First-principles data

Q: What does r2SCAN give for Zr5TaGe4 in P4/m (-2% biaxial strain in the (001) plane)?
A: The volume is 18.5 Å³/atom.

Q: What does PET-OMAD-S (machine-learned potential) give for Pb2STe in R3m (R3m order with 38% unlike pairs)?
A: The volume is 29.4 Å³/atom.

Q: What does MACE-MPA-0 (machine-learned potential) give for trigonal Al2GaP3 in P3m1 (-1.6% uniaxial strain parallel to [0001])?
A: The volume is 20.6 Å³/atom.

Task: estimate the r2SCAN result for tetragonal As3PSi4Ta2V2 in I4mm.
Answer: volume 14.9 Å³/atom

Measurements on LaNiO3 (R-3c) find a volume of 11.25 Å³/atom (diffraction).
Task: estimate the MACE-MPA-0 (machine-learned potential) result for orthorhombic LaNiO3 in Imma.
Answer: volume 11.9 Å³/atom

Task: estimate the r2SCAN result for orthorhombic BPt2 in Pnnm (under 8 GPa pressure).
Answer: volume 12.7 Å³/atom

Task: estimate the r2SCAN result for tetragonal AlMg4Pt3 in P4/mmm.
Answer: volume 16.1 Å³/atom

Q: What does r2SCAN give for monoclinic Al6NiTi in C2/m (83% unlike-species pairs, C2/m ordering)?
A: The volume is 14.8 Å³/atom.

Task: estimate the PBEsol result for Sn6S2PoTe3 in C2/m (+1.5% uniaxial strain along [010]).
Answer: volume 28.9 Å³/atom

Task: estimate the r²SCAN+rVV10 result for tetragonal Cu3Ga4PdY2 in P-4m2.
Answer: volume 16.9 Å³/atom

Q: What does r²SCAN+rVV10 give for monoclinic GeHf3Ni2Si3 in Cm?
A: The volume is 15.0 Å³/atom.

Task: estimate the HSE03 result for orthorhombic Al2CoIn in Cmcm.
Answer: volume 15.8 Å³/atom

Q: What does r2SCAN give for tetragonal AlGaPt2Sr in I-4m2?
A: The volume is 19.9 Å³/atom.

Task: estimate the MACE-MPA-0 (machine-learned potential) result for orthorhombic Mo5NbTa6 in Immm.
Answer: volume 17.1 Å³/atom

Task: estimate the PBEsol result for tetragonal NiW4 in I4/m (-2% equibiaxial strain in (001)).
Answer: volume 14.6 Å³/atom

Q: What does SevenNet-0 (machine-learned potential) give for rhombohedral AlCu3Ni3Ru in R3m?
A: The volume is 12.0 Å³/atom.

Task: estimate the r2SCAN result for hexagonal CuFeSi in P6_3/mmc (remark: not the ground state; doubtful).
Answer: volume 11.6 Å³/atom

Measurements on Y2Zn17 (R-3m) find a volume of 16.07 Å³/atom (diffraction).
Task: estimate the LDA result for Y2Zn17 in R-3m.
Answer: volume 14.0 Å³/atom

In the lab, ScSi2 (P6/mmm) shows a volume of 14.97 Å³/atom (diffraction).
Task: estimate the r²SCAN+D3(BJ) result for tetragonal ScSi2 in I4_1/amd.
Answer: volume 16.9 Å³/atom

Task: estimate the PET-MAD-S 1.6 (machine-learned potential) result for Ag2ZnF4 in Aem2.
Answer: volume 15.7 Å³/atom

Q: What does PBEsol give for orthorhombic Mg3Ti5 in Cmmm?
A: The volume is 18.0 Å³/atom.

Q: What does r2SCAN give for Cu3InSn3Bi in Pmm2 (at 4.5 GPa)?
A: The volume is 21.2 Å³/atom.

Q: What does CHGNet 0.3.0 (machine-learned potential) give for tetragonal Ge2Pt2Y in P4/nmm?
A: The volume is 18.9 Å³/atom.

Q: What does r2SCAN give for monoclinic ordered Sr0.75Ca0.25Ag2 in C2 (under 1 GPa pressure)?
A: The volume is 24.4 Å³/atom.